DFT results

* ordered Ga0.5Al0.25In0.25O [R-3m], 1/1 superlattice: LDA (remark: doubtful: it includes the strain energy of another functional's geometry) ΔHf -1.9 eV per atom
* MnCo2Sn [Fm-3m]: LDA (remark: doubtful: it includes the strain energy of another functional's geometry) ΔHf 0.0 eV per atom; vs experiment: formation enthalpy = -62.5 kJ/mol (give or take 0.029, at 298 K, by direct synthesis calorimetry)
* ordered LaCN2Br0.5Cl0.5 [P-1], 2/2 superlattice: SevenNet-0 (machine-learned potential) Hill shear modulus 27.50 GPa, Hill Young's modulus EH 73.11 GPa, νH 0.329, aggregate compressional wave velocity VP 4.799 km/s, transverse wave speed cT in a polycrystalline solid 2.422 km/s, θD from the mean sound velocity 315.9 K
* Ni3Sn [P63/mmc]: LDA (remark: doubtful: the average over energy may be far from the value at the Fermi level itself, and can even change the other way) DOS within ~0.4 eV of EF 0.753 states/eV per atom
* Pd2NiPtSi2 [P2_1/m], 2/2 superlattice: HSE06 calculated VBM–CBM gap 0.0 eV
* PtPdNiGa [Pmmm]: PET-OMat-S (machine-learned potential) V/N 14 Å3/atom
* CsKAgF5 [Pmmm], 1 + 1 superlattice: optPBE-vdW DOS within ~0.4 eV of EF 0.431 states/eV per atom
* ordered Zr0.5Ti0.5GeO4 [I-4m2], 1/1 superlattice: HSE06 V/N 11 Å3/atom
* FePtAuCu [I-4m2]: SevenNet-l3i5 (machine-learned potential) ΔHf -0.1 eV per atom
* SiGe3C [Imm2]: GFN1-xTB (tight binding) DOS within ~0.4 eV of EF 0.051 states/eV per atom
* Y8ON [C2], 1 + 1 superlattice: r2SCAN ρ_calc 4.170 g/cm³, mean nearest-neighbour (NN) spacing 2.192 angstrom, unit-cell parameter a 11.72 angstrom, lattice constant b 5.359 angstrom, unit cell dimension c 10.54 angstrom, β (conventional cell) 116.8 deg
* PrTiGe [P4/nmm]: PBEsol+DMFT largest long-lived d-shell local moment in the paramagnetic state 0.354 Bohr magnetons, largest instantaneous d-electron local moment 1.651 Bohr magnetons, ratio of the quasiparticle effective mass to the band mass 1.203
* orthorhombic silicon(IV) sulfide: HSE06+D3 ρ_calc 1.955 g/cm³, mean nearest-neighbour (NN) spacing 2.126 angstrom, unit-cell parameter a 5.564 angstrom, lattice constant b 10.18 angstrom, unit cell dimension c 5.534 angstrom, average distance d_avg from S to the 2 nearest atoms 2.126 angstrom; vs experiment: density = 2020 kg/m³, or 2.02 g/cm³ (298 K), a = 5.564 Å (structure determination, on the paper's own axes)
* LaNb2Si2C [P4/mmm]: OFR2 DOS within ~0.4 eV of EF 0.562 states/eV per atom
* Ni2BC [C2/m], 2 + 2 superlattice: PET-OMat-S (machine-learned potential) V/N 8 Å3/atom
* γ-CuTi-type TiAg: LDA (remark: doubtful: the average over energy may be far from the value at the Fermi level itself, and can even change the other way) DOS within ~0.4 eV of EF 0.622 states/eV per atom